Computed values

- CoFe (space group Pm-3m): PBEsol mean atomic volume 10.9 Å³/atom [experiment: volume = 11.66 Å³/atom (diffraction)]
- monoclinic ordered Ge0.25Si0.75O2 (space group C2/m), +2.4% biaxial strain in the (001) plane: PET-OMat-S (machine-learned potential) mean atomic volume 8.7 Å³/atom
- tetragonal ordered GeSe0.5S0.5 (space group P4/mmm): r²SCAN+rVV10 mean atomic volume 20.7 Å³/atom
- monoclinic Zr4GeSb7 (space group Pm): PET-MAD-S 1.6 (machine-learned potential) mean atomic volume 23.6 Å³/atom
- orthorhombic TiWO5 (space group Amm2), +1.2% biaxial strain in the (001) plane: PET-OMat-S (machine-learned potential) mean atomic volume 13.7 Å³/atom
- monoclinic Ga4PAsSb2 (space group Pm), +2.4% uniaxial strain along [100]: PBEsol mean atomic volume 25.2 Å³/atom
- CaCl2-type calcium bromide (space group Pnnm): PBEsol mean atomic volume 31.9 Å³/atom [experiment: volume = 32.74 Å³/atom (diffraction)]
- Cd2ZnS2Se (space group I-4m2), +0.5% biaxial strain in the (001) plane: WC mean atomic volume 23.8 Å³/atom
- trigonal KAlMo2O8 (potassium aluminum molybdate) (space group P-3m1), -2.4% biaxial strain in the (0001) plane: PET-OMat-S (machine-learned potential) mean atomic volume 16.3 Å³/atom
- monoclinic GeSi11 (space group Cm), +2.4% biaxial strain in the (001) plane: Tersoff (force field) mean atomic volume 20.8 Å³/atom
- MnS (space group I-4m2), -1% biaxial strain in the (001) plane: PBE mean atomic volume 20.5 Å³/atom [experiment: unstrained MnS (F-43m): volume = 21.95 Å³/atom (diffraction)]
- monoclinic Ni3GeO4 (space group Cm), +1% uniaxial strain along [001]: rev-vdW-DF2 mean atomic volume 9.9 Å³/atom
- monoclinic ordered HfS0.6Se1.4 (space group Cm): PBE+D3(BJ) mean atomic volume 23.6 Å³/atom
- rhombohedral NaInF4 (space group R-3m): PET-MAD-S 1.6 (machine-learned potential) mean atomic volume 12.7 Å³/atom
- orthorhombic Ti2IrCo5 (space group Amm2): LDA mean atomic volume 11.3 Å³/atom
- CuAu-ordered Ga2PAs (space group P-4m2): r2SCAN mean atomic volume 21.5 Å³/atom
- wurtzite magnesium telluride (space group P63mc), -1.2% biaxial strain in the (0001) plane: PBEsol mean atomic volume 33.0 Å³/atom [experiment: unstrained MgTe (P63mc): volume = 33.00 Å³/atom (diffraction)]
- trigonal SnWS3Se (space group P3m1): PBE+D3(BJ) mean atomic volume 20.1 Å³/atom
- Sn6BiAs3 (space group R-3m): r²SCAN+D3(BJ) mean atomic volume 31.7 Å³/atom
- tetragonal Ba3Ge2 (space group P43212): PET-OMAD-S (machine-learned potential) mean atomic volume 32.9 Å³/atom
- GaAl5P3As3 (space group P3m1), at 2 GPa: CHGNet 0.3.0 (machine-learned potential) mean atomic volume 21.4 Å³/atom
- Sc2O3 (space group P-3m1): PET-OMat-S (machine-learned potential) mean atomic volume 11.3 Å³/atom [experiment: Sc2O3 (Ia-3): volume = 11.96 Å³/atom (diffraction)]
- C15 CaAl2 (space group Fd-3m), +1% biaxial strain in the (001) plane: LDA mean atomic volume 20.4 Å³/atom [experiment: unstrained CaAl2 (Fd-3m): volume = 21.49 Å³/atom (diffraction)]
- monoclinic NaHSeO4 (sodium hydrogen selenate) (space group P21/c): r2SCAN mean atomic volume 12.8 Å³/atom [experiment: volume = 13.01 Å³/atom (diffraction)]
- tetragonal Pb2TiRuO6 (space group P4/mmm): MACE-MPA-0 (machine-learned potential) mean atomic volume 12.7 Å³/atom
- tetragonal SrNi2As2 (space group I4/mmm), +1% biaxial strain in the (001) plane: PET-MAD-S 1.6 (machine-learned potential) mean atomic volume 18.2 Å³/atom
- monoclinic MgCdZn2Se4 (space group Pm): PBE mean atomic volume 25.8 Å³/atom
- InAl2N3 (space group P-3m1): LDA mean atomic volume 11.5 Å³/atom
- monoclinic Sn2GeSi3N8 (space group C2), +0.8% biaxial strain in the (001) plane: PBE mean atomic volume 11.9 Å³/atom
- tetragonal Y2PdInSn4 (space group P4/mmm), -1.5% uniaxial strain along [110]: PBEsol mean atomic volume 22.8 Å³/atom
- fcc titanium: PBE mean atomic volume 17.5 Å³/atom [experiment: Ti (P63/mmc): volume = 17.64 Å³/atom (diffraction)]
- cubic OsO3 (osmium trioxide) (space group Pm-3m): LAK mean atomic volume 13.4 Å³/atom